Calculated properties

Q: What does hybrid DFT (HSE06) give for cubic LiBa$_2$TcO$_6$ [Fm$\bar{3}$m]?
A: The calculated smallest direct gap is 2.34 eV.

Q: What does hybrid DFT (HSE06) give for cubic Pd$_2$In$_2$O$_7$ [Fd$\bar{3}$m]?
A: The calculated smallest direct gap is 3.36 eV.

Q: What does r2SCAN+rVV10 give for rhombohedral CdSn$_2$Cl$_6$ [R$\bar{3}$m]?
A: The calculated smallest direct gap is 2.83 eV.

Q: What does DFT (r2SCAN) give for CsGaF4 [P4/mmm]?
A: The calculated smallest direct gap is 6.84 eV.

Task: estimate the hybrid DFT (HSE06) result for tetragonal lanthanum oxytelluride [I4/mmm].
Answer: calculated smallest direct gap 3.08 eV

Q: What does hybrid DFT (HSE06) give for α-CsHF2 [I4/mcm]?
A: The calculated smallest direct gap is 8.67 eV.

Task: estimate the hybrid DFT (HSE06) result for BaGa2SiTe6 [I422].
Answer: calculated smallest direct gap 1.25 eV

Task: estimate the hybrid DFT (HSE06) result for tetragonal Tl$_2$Zn$_3$S$_4$ [P$\bar{4}$m2].
Answer: calculated smallest direct gap 1.85 eV

Task: estimate the r2SCAN+rVV10 result for Zn(H2PO2)2 [Pmma].
Answer: calculated smallest direct gap 4.84 eV

Task: estimate the HSE06+D3 result for trigonal magnesium gallium selenide [P$\bar{3}$m1].
Answer: calculated smallest direct gap 1.38 eV, density 4.92 g/cc and formation energy with respect to competing phases 6 meV atom⁻¹
In experiments on MgGa2Se4 (defect chalcopyrite-like, tetragonal, I-4), the band gap is 2.96 eV (powder, 300 K, UV-Vis-NIR diffuse reflectance).

Task: estimate the hybrid DFT (HSE06) result for rhombohedral KLaO$_2$ [R$\bar{3}$m].
Answer: calculated smallest direct gap 5.23 eV

Task: estimate the DFT (r2SCAN) result for tetragonal calcium peroxide [I4/mmm].
Answer: calculated smallest direct gap 3.69 eV

Q: What does hybrid DFT (HSE06) give for orthorhombic Pr$_4$O$_4$Se$_3$ [Amm2] (remark: 4f levels left out)?
A: The calculated smallest direct gap is 2.34 eV.
Experimentally, Pr4O4Se3 (Amm2) has a band gap of 1.87 eV (diffuse reflectance).

Task: estimate the hybrid DFT (HSE06) result for NaLi3I3Cl [Pm-3m].
Answer: calculated smallest direct gap 5.18 eV, density 3.53 g/cc and formation energy with respect to competing phases 118 meV atom⁻¹

Task: estimate the hybrid DFT (HSE06) result for tetragonal CuGaSiSe$_4$ [I$\bar{4}$].
Answer: calculated smallest direct gap 2.69 eV

Task: estimate the hybrid DFT (HSE06) result for trigonal LiBiTeO$_6$ [P312].
Answer: calculated smallest direct gap 3.13 eV

Task: estimate the hybrid DFT (HSE06) result for monoclinic InGaS$_3$ [Cc].
Answer: calculated smallest direct gap 3.04 eV
Experimentally, InGaS3 (P61) has a band gap of 2.73 eV (imaging spectroscopic ellipsometry).

Task: estimate the hybrid DFT (HSE06) result for cubic AgZnF$_3$ [Pm$\bar{3}$m].
Answer: calculated smallest direct gap 4.59 eV

Q: What does hybrid DFT (HSE06) give for monoclinic Cu$_2$Re$_3$Se$_6$ [C2/c]?
A: The calculated smallest direct gap is 1.52 eV.

Q: What does hybrid DFT (HSE06) give for cubic sodium bromate [P2$_1$3]?
A: The calculated smallest direct gap is 6.35 eV.

Task: estimate the hybrid DFT (HSE06) result for α-SrCN2 [Pnma].
Answer: calculated smallest direct gap 5.56 eV

Q: What does hybrid DFT (HSE06) give for orthorhombic PbSnO$_2$ [Pmma]?
A: The calculated smallest direct gap is 0.89 eV.

Q: What does hybrid DFT (HSE06) give for LiInSe2 [R-3m]?
A: The calculated smallest direct gap is 1.87 eV.
Measurements on LiInSe2 (orthorhombic, Pna21) find a band gap of 2.86 eV (direct).

Task: estimate the DFT (r2SCAN) result for orthorhombic Pb$_2$ZnF$_6$ [Cmce].
Answer: calculated smallest direct gap 4.70 eV